First-principles data

According to LDA, a sheet of YSI (space group Pmmn) (1 layer) has a calculated band gap of 2.7 eV.
According to PBEsol, trigonal K₂PbSnAs₂ (space group #156) has a calculated band gap of 0.3 eV.
At the optB88-vdW level, AlB2-type ZrB₂ shows a calculated band gap of 0.0 eV.
According to HSE06, monoclinic Pd₈Bi₃P (space group #8) has a calculated band gap of 0.0 eV.
According to evGW0@r2SCAN, AgAl3In2Se8 (space group P-4) has a calculated band gap of 1.9 eV.
At the GAM level, the (311) facet of cubic NiGe₂ (space group #225) (8.5 Å film) shows a calculated band gap of 0.0 eV.
According to HSE06, the (110) facet of tetragonal HfNb₂CN₂ (space group #107) (6.7 Å film) has a calculated band gap of 0.0 eV.
According to HSEsol, the (100) facet of orthorhombic CuSn₂ (space group #62) (8.0 Å film) has a calculated band gap of 0.0 eV.
According to HSE06, the (010) surface of Na3Sr2CaSb2Bi (space group Amm2) (7.0 Å film) has a calculated band gap of 0.6 eV.
According to PBEsol, orthorhombic VCr (space group #65) has a calculated band gap of 0.0 eV.
According to r2SCAN, TiSi2-type RuAl₂ has a calculated band gap of 0.2 eV. Experimentally, RuAl2 (Fddd) has a band gap of 0.3 eV (polycrystal, 95% dense, Arrhenius fit of resistivity above 500 K).
According to r2SCAN+rVV10, the (100) surface of TiV3 (space group P4/nmm) (6.0 Å film) has a calculated band gap of 0.0 eV.
At the LDA level, the (110) facet of cubic MgAgCuIn (space group #216) (9.2 Å film) shows a calculated band gap of 0.0 eV.
At the HISS level, triclinic ordered Zn₂MgIn₀.₅Ga₀.₅ (space group #2) shows a calculated band gap of 0.0 eV.
At the HSE06 level, the (010) surface of Mg3S2Se (space group Cc) (6.1 Å film) shows a calculated band gap of 3.8 eV.
At the GAM level, the (110) facet of orthorhombic Ag₂HgGeSe₂Te₂ (space group #42) (6.1 Å film) (remark: doubtful: the cells may differ in a second way, such as a distortion that only some of them made, so their differences needn't come from the stated change) shows a calculated band gap of 1.0 eV.